[rVV10] C2H3N5O2 (space group P212121): mean atomic volume = 9.5 Å^3/atom; vs experiment: volume 9.82 Å³/atom (293 K, diffraction)
[HSE06] S1 Sc2 Se2 (space group I4_1md), pressurized to 2 GPa: mean atomic volume = 31.3 Å^3/atom
[PBEsol] Co4 Fe1 Pd1 (space group P6/mmm): mean atomic volume = 11.4 Å^3/atom
[r2SCAN] Hf2GaAl3 (space group R-3m): mean atomic volume = 16.9 Å^3/atom